DFT results

According to DFT (LDA), a sheet of WNbTe4 (+1% biaxial strain in its plane) has a work function of 5.10 eV.
At the SevenNet-0 (machine-learned potential) level, V3Ta2Si (P6_3/mmc) (under biaxial strain of +3% in the (0001) plane) shows an energy relative to the unstrained cell of 19.67 meV/atom and a mean in-plane stress, positive in tension of 6.753 GPa.
According to PET-OMat-S (machine-learned potential), NbZrN2 (P-6m2) has a volume of 11.5 Å³ per atom.
At the DFT-PBEsol level, LuYLa4O9 (Cm) shows an energy of formation of -3.52 eV per atom.
According to EAM (force field), L12 Cu3Au (+1% axial strain in the [001] direction) has a lowest optical phonon at the zone centre (negative if imaginary) of 120.0 cm⁻¹.
Experiment gives NbC (Fm-3m) a shear modulus of 198 GPa (room-temperature experiment of Brown et al. 1966) and a Young's modulus of 580 GPa. According to DFT (LDA), NbC (F-43m) has a density of states within about 0.2 eV of the Fermi level of 0.506 states/eV per atom, a mean Fermi velocity of 5.299 10⁵ m/s, a shear modulus (Hill average) of 63.92 GPa, a Young's modulus (Hill average) of 175.5 GPa, an elastic constant C11 of 304.9 GPa and an elastic constant C12 of 192.2 GPa.
According to DFT (LDA), NiCoGeSi (Pm) (under biaxial strain of +1% in the (001) plane) has a volume of 12.1 Å³ per atom.
At the DFT-r2SCAN level, ZnCd3Se4 (Pm) (+0.8% axial strain in the [100] direction) shows a hole mass (harmonic mean over directions) of 0.294 m_e, an energy relative to the unstrained cell of 0.321 meV/atom and a uniaxial stress, positive in tension of 0.560 GPa.
At the DFT-PBE level, Ni4Pt3 (Cm) (↑↓↑↓ spin stacking of (010) planes) shows a largest spin moment on one atom of 0.282 μB and an energy relative to the ferromagnetic start of 44.23 meV per Ni atom.
At the AM05 level, NbBiPb2O6 (P4/mmm) shows a calculated band gap of 0.00 eV.
Experiment gives RuAs (orthorhombic Pnma, metallic phase) a = 5.724, b = 3.328, c = 6.323 Å (single crystal, 293 K, Pnma setting, single-crystal X-ray diffraction, on the paper's own axes). According to DFT-r2SCAN, ruthenium arsenide (Pnma) (-2% axial strain in the [001] direction) has a lattice constant a of 5.692 Å, a lattice constant b of 3.438 Å, a lattice constant c of 6.208 Å, a density of 9.624 g/cm³, a mean distance to the nearest neighbour of 2.456 Å and a shortest distance from As to its first shell of neighbours of 2.456 Å.
According to EAM (force field), Fe3Co2Pt (P-3m1) has an elastic constant C44 of 69.06 GPa, a Poisson's ratio (Hill average) of 0.343, a longitudinal speed of sound in a polycrystal of 5.382 km/s, a transverse speed of sound in a polycrystal of 2.633 km/s and an elastic Debye temperature of 390.4 K.
In the lab, WS2 (P63/mmc) shows a highest zone-centre phonon of 438 cm⁻¹ (at 300 K, by infrared reflectance, on a pressed pellet). According to r2SCAN+D3(BJ), 2H-tungsten disulfide (P6_3/mmc) (-0.75% axial strain in the [11-20] direction) (remark: without LO-TO splitting) has a top optical phonon of 446 cm⁻¹.
At the DFT-r2SCAN level, CrHfN2 (P-6m2) shows a mean Fermi velocity of 1.549 10⁵ m/s.
At the MACE-MPA-0 (machine-learned potential) level, CoTaGe2Si2 (R3m) shows an energy of formation of -0.16 eV per atom.
At the PET-OMAD-S (machine-learned potential) level, Zn3SiO5 (P4/nmm) (under biaxial strain of +1% in the (001) plane) shows an energy relative to the unstrained cell of 1.271 meV/atom and a mean in-plane stress, positive in tension of 1.900 GPa.
When GeBi2Te4 (R-3m) is measured, the volume is 29.61 Å³/atom (diffraction). According to GFN1-xTB (tight binding), GeBi2Te4 (I-4m2) has a volume of 29.2 Å³ per atom.
As measured, Li7SbO6 (R3) has a volume of 9.05 Å³/atom (diffraction). According to MACE-MPA-0 (machine-learned potential), Li7SbO6 (R3) has a volume of 9.6 Å³ per atom.
According to DFT-PBEsol, Al3GaO6 (R3) (+2% axial strain in the [0001] direction) has a mean electron mass of 0.37 electron masses.
According to DFT-PBEsol, FeSbCl (Pmn2_1) (at the lattice parameters of FeBiCl) has a mean distance to the nearest neighbour of 2.468 Å and a mean distance from the Sb site to its 3 nearest neighbours of 2.639 Å.
At the DFT-PBEsol level, a sheet of Sb2O2ClBr (+1.2% uniaxial strain in its plane, at right angles to a shortest lattice vector) shows a lattice constant a of 3.736 Å, a lattice constant b of 7.597 Å, a mean distance to the nearest neighbour of 2.500 Å, a height between the outermost atoms of 5.554 Å, a shortest distance from O to its first shell of neighbours of 2.232 Å and a longest distance from O to its first shell of neighbours of 2.264 Å.
At the DFT-PBE level, NbVLi2O6 (R3) shows a density of 4.074 g/cm³, a mean distance to the nearest neighbour of 1.853 Å, a lattice constant a of 5.101 Å, a lattice constant c of 13.77 Å and a mean distance from the V site to its 6 nearest neighbours of 1.937 Å.
At the DFT-PBEsol level, Sb5Sn (R32) shows an energy of formation of 0.16 eV per atom.
At the DFT (LDA) level, Zn2MgPAs (P3m1) (at the lattice parameters of MgCd2PAs) (remark: doubtful: the gap is so narrow that the bands may be crossed or inverted) shows a calculated smallest direct gap of 0.330 eV.
At the DFT-HSE06 level, LuY3O6 (R3) shows a calculated smallest direct gap of 6.088 eV.
According to PBE+rVV10L, PbSiN2 (P3m1) (under biaxial strain of -0.5% in the (0001) plane) (remark: doubtful) has a mean electron mass of 0.58 electron masses.
At the PET-OMAD-S (machine-learned potential) level, HfWSi2 (P4/mmm) shows a bulk modulus of 172 GPa.
At the DFT-HSE06 level, TiSi2O6 (C2) shows a calculated band gap of 6.08 eV.
At the DFT-PBE level, VTaC2 (R-3m) shows a density of states within about 0.2 eV of the Fermi level of 0.421 states/eV per atom and a mean Fermi velocity of 4.762 10⁵ m/s.
According to EAM (force field), Au3Ag (Pm-3m) (at the lattice parameters of CuAu3) has a shear modulus (Hill average) of 50.23 GPa, a Young's modulus (Hill average) of 139.9 GPa, an elastic constant C11 of 252.8 GPa, an elastic constant C12 of 198.1 GPa, an elastic constant C44 of 75.46 GPa and a Poisson's ratio (Hill average) of 0.392.
At the DFT-r2SCAN level, CoNiSi4 (C2/m) (-2.4% biaxial strain in the (001) plane) shows a density of states within about 0.4 eV of the Fermi level of 0.159 states/eV per atom.
At the vdW-DF-cx level, Cu3Au-type Cu3Pt shows a volume of 12.5 Å³ per atom.